{"formula": "AcTiSi3", "sg": "P6_3/mmc, #194", "xc": "r2SCAN", "minimum over directions of the r2SCAN phonon-limited resistivity ρ at room temperature [μΩ·cm]": 26.12, "resistivity anisotropy ρ_max/ρ_min (r2SCAN)": 1.16, "electrical resistivity due to phonon scattering at 77 K, calculated with Ziman's formula and the r2SCAN functional [μΩ·cm]": 2.35, "phonon-limited temperature coefficient of resistivity α (r2SCAN, 300 K) [% per K]": 0.41, "Drude momentum relaxation time at room temperature calculated with r²SCAN [fs]": 20.7, "r2SCAN plasma frequency [eV]": 2.94}
{"formula": "Ca3SbH(BH4)2", "sg": "P21", "case": "gap: HSE06, wavelength: 589, thickness: 500", "xc": "r2SCAN", "calculated Kane energy EP of the lowest direct interband transition [eV]": 0.53}
{"formula": "LiTiRuGe", "sg": "F-43m, #216", "xc": "PBEsol", "cell volume per atom [Å³/atom]": 13.4}
{"formula": "silver orthovanadate", "sg": "P-43n, #218", "xc": "r2SCAN", "magnetic moment per atom [μB per atom]": 0.00}
{"formula": "LaIrP", "sg": "I4_1md, #109", "xc": "r2SCAN", "cell volume per atom [Å³/atom]": 20.6}
{"formula": "LiMgN", "sg": "Pnma", "xc": "r2SCAN", "magnetic moment per atom [μB per atom]": 0.00}
{"formula": "ordered CdSn0.5Si0.5As2", "sg": "I-4, #82", "xc": "r2SCAN with spin-orbit coupling", "valence-band-edge Rashba constant calculated with r²SCAN [eV Å]": 0.22, "valley splitting at the valence band maximum (r2SCAN) [meV]": 0.000}
{"formula": "VRh2B2", "sg": "P31", "xc": "r2SCAN", "calculated bandgap energy [eV]": 0.00}
{"formula": "Li2MgS2", "sg": "P-3m1, #164", "case": "temperature: 300, bands: hse06, carriers: holes, doping: 19", "xc": "perturbation theory (r2SCAN)", "electronic dielectric constant supplied to AMSET": 4.2}
{"formula": "LiTiNi2", "sg": "Fm-3m", "xc": "PBEsol", "magnetic moment per atom [μB per atom]": 0.00}
{"formula": "B2 TiRe", "measured": "volume 14.95 Å³/atom (diffraction)", "xc": "r2SCAN", "cell volume per atom [Å³/atom]": 14.9}
{"formula": "In3Ta3O6(BO3)2", "sg": "P-62m, #189", "xc": "r2SCAN+rVV10 with independent particles and HSE06's gap, at long wavelengths", "IPA birefringence Δn(0) in the static limit": 0.031, "zero-frequency IPA refractive index n(0)": 2.28}
{"formula": "MgCd2As2", "sg": "P-3m1, #164", "xc": "r2SCAN", "magnetic moment per atom [μB per atom]": 0.00}
{"formula": "K3Ni2P2", "sg": "C2/m, #12", "xc": "r2SCAN+rVV10", "magnetic moment per atom [μB per atom]": 0.00}
{"formula": "Rb3TbF6", "sg": "P2_1/c, #14", "xc": "r2SCAN", "remark": "4f levels left out", "calculated bandgap energy [eV]": 7.09}
{"formula": "La3NiN", "sg": "Cmcm, #63", "xc": "r2SCAN", "ρ [g cm⁻³]": 6.83, "formation energy with respect to competing phases [meV/atom]": 80, "energy of cohesion [eV atom⁻¹]": 4.91}